Computed values

In the lab, SrNiSn3 (I4mm) shows a volume of 24.44 Å³/atom (diffraction). SrNiSn$_{3}$ [Cmmm, No. 65] was studied in DFT-r2SCAN, where its volume per atom equals 25.1 Å³/atom.